First-principles data

Compound; Space group; Case; Method; Result; observed
NaP₂SbS₆; No. 4; point defect As_S (site 5 of 6), 1 in 24; r²SCAN; "net spin moment of the cell 1 μB; largest spin moment on one atom 0.355 μB"; -
Ti₃Co₂Au₃(101̄0) surface; No. 189; 5.9 Å film; HSEsol; calculated band gap 0.00 eV; -
Y₃AgGa₁₂; No. 123; point defect Ag_Y× (site 1 of 2), 32-atom cell; r²SCAN; density of states within about 0.4 eV of the Fermi level 0.345 states/eV per atom; -
Cs₂MgCl₄; No. 139; -; r²SCAN; volume 31.4 Å³ per atom; Cs2MgCl4 (Pnma): volume = 34.72 Å³/atom (diffraction)